compound, symmetry, case, experiment, method, result
WVS4, -, "2D sheet, -3% in-plane biaxial strain", -, PBE, "density of states within about 0.2 eV of the Fermi level 0.568 states/eV per atom; energy relative to the unstrained cell 26.64 meV/atom; mean in-plane stress, positive in tension -4.977 N/m"
MoAlB MAB phase, -, -, -, SCAN, density of states within about 0.2 eV of the Fermi level 0.211 states/eV per atom
manganese dioxide (MnO2), Pnnm, under uniaxial strain of +1% in the [001] direction, unstrained MnO2 (P42/mnm): ordered moment = 2.34 μB (for Mn), PBEsol, "density of states within about 0.2 eV of the Fermi level 0.218 states/eV per atom; largest spin moment on one atom 2.445 μB; energy relative to the unstrained cell 0.840 meV/atom; uniaxial stress, positive in tension 3.617 GPa"
Co3PdSi4, R3, -, -, PBEsol, density of states within about 0.2 eV of the Fermi level 0.421 states/eV per atom
MoReS4, P-6m2, -, -, r2SCAN, density of states within about 0.2 eV of the Fermi level 0.561 states/eV per atom
MnFePt2, I-4m2, -0.5% uniaxial strain along [001], -, r2SCAN+rVV10, density of states within about 0.2 eV of the Fermi level 0.491 states/eV per atom; mean Fermi velocity 4.409 10⁵ m/s; spin polarisation near the Fermi level 41.55 %; largest spin moment on one atom 3.917 μB
MgCu2-type ZrV2, -, -, -, LDA, density of states within about 0.2 eV of the Fermi level 1.826 states/eV per atom
Ca2Ag3Ga3, Pm, -3% biaxial strain in the (010) plane, -, PBEsol, density of states within about 0.2 eV of the Fermi level 0.469 states/eV per atom